Simulation summary

According to DFT-r2SCAN, Li$_8$Sr$_8$Mg$_2$Ga$_8$Al$_{13}$SiN$_{31}$ (P1) has a bulk modulus of 128 GPa.
According to G₀W₀@r2SCAN, antiferrodistortive SrTiO$_3$ has a holes' onset of fast impact ionisation by G0W0 of 14.7 eV, a lifetime of electrons 15 eV above the conduction bottom by G0W0 of 1.07 fs and a theoretical band gap by G0W0, as the ionisation rates use it of 3.67 eV. In experiments on it, the band gap is 3.22 eV (perovskite, single crystal, 8 K, photoluminescence).